With MACE-MPA-0 (machine-learned potential), we obtain for AsGa₂InN₂ (P3m1, No. 156) a mean atomic volume of 16.7 Å^3/atom. Calculations on ReSnTe₄ (P2/m, No. 10) with rev-vdW-DF2 yield a mean atomic volume of 28.1 Å^3/atom. Calculations on galena (PbS) (under uniaxial strain of +1.2% in the [111] direction) with SCAN yield a mean atomic volume of 26.5 Å^3/atom. In experiments on unstrained PbS (Fm-3m), the volume is 26.15 Å³/atom (diffraction). With PET-MAD-S 1.6 (machine-learned potential), we obtain for La₂NP (R3̄m, No. 166) ((0001) in-plane biaxial strain of -1.5%) a mean atomic volume of 21.6 Å^3/atom. With SCC-DFTB (tight binding), we obtain for hexagonal diamond Si (P6₃/mmc, No. 194) a mean atomic volume of 20.4 Å^3/atom. Measurements on Si (Fd-3m) find a volume of 20.02 Å³/atom (diffraction). Calculations on AlFeO₆Sb₂ (C2/m, No. 12) with DFT-PBEsol yield a mean atomic volume of 11.0 Å^3/atom. Calculations on Mo₂N₄NbZr (P2/m, No. 10) ((001) in-plane biaxial strain of +1.5%) with DFT (r2SCAN) yield a mean atomic volume of 11.0 Å^3/atom. Calculations on CuRh (Cmmm, No. 65) with DFT-PBEsol yield a mean atomic volume of 12.9 Å^3/atom. With SevenNet-l3i5+D3(BJ) (machine-learned potential), we obtain for BaSrHf2O6 (Pmm2) a mean atomic volume of 14.3 Å^3/atom. With PET-OMAD-S (machine-learned potential), we obtain for CMoSnZr (Pmm2, No. 25) a mean atomic volume of 18.8 Å^3/atom. Calculations on CoMnNa₂O₄ (P2/c, No. 13) with PBE+U yield a mean atomic volume of 10.7 Å^3/atom. With DFT-PBE, we obtain for AlCuTe₂ (P3m1, No. 156) ((0001) in-plane biaxial strain of -3%) a mean atomic volume of 27.4 Å^3/atom. Calculations on corundum-type Ga₂O₃ (at 3 gigapascals) with PBE+D3(BJ) yield a mean atomic volume of 9.9 Å^3/atom. Measurements on Ga2O3 (C2/m) at ambient pressure find a volume of 10.44 Å³/atom (273 K, diffraction). Calculations on CdSSeZn (P3m1, No. 156) with PET-OMAD-S (machine-learned potential) yield a mean atomic volume of 23.5 Å^3/atom. With DFT-PBE, we obtain for NaEuZn2 (P4/mmm) a mean atomic volume of 25.0 Å^3/atom. With DFT (LDA), we obtain for stishovite (O₂Si) a mean atomic volume of 7.7 Å^3/atom. Experiment gives it a volume of 7.75 Å³/atom (diffraction). With DFT-PBEsol, we obtain for NaCl-type AlAs a mean atomic volume of 18.1 Å^3/atom. Experiment gives AlAs (F-43m) a volume of 22.67 Å³/atom (diffraction). With DFT-PBE, we obtain for SrPb2Zr2Nb2O12 (R-3m) a mean atomic volume of 14.5 Å^3/atom. Calculations on CuInO (Aem2, No. 39) (under uniaxial strain of -2% in the [100] direction) with DFT-PBE yield a mean atomic volume of 17.8 Å^3/atom. With DFT-PBE, we obtain for GeSiN2O (Cm) (-1% biaxial strain in the (001) plane) a mean atomic volume of 13.0 Å^3/atom. Calculations on 6H-CSi (P6₃mc, No. 186) (relaxed from P63mc) with GFN1-xTB (tight binding) yield a mean atomic volume of 11.3 Å^3/atom. In the lab, CSi (P63mc) shows a volume of 10.36 Å³/atom (6-layer polytype, diffraction). With DFT-PBEsol, we obtain for AlGaN₄Sc₂ (Imm2, No. 44) a mean atomic volume of 10.2 Å^3/atom. Calculations on La₂O₆Te (R3̄, No. 148) with LAK yield a mean atomic volume of 15.0 Å^3/atom. Calculations on Ag₃Bi₂In₃ (Pm, No. 6) ((001) in-plane biaxial strain of -1%) with DFT (r2SCAN) yield a mean atomic volume of 24.8 Å^3/atom.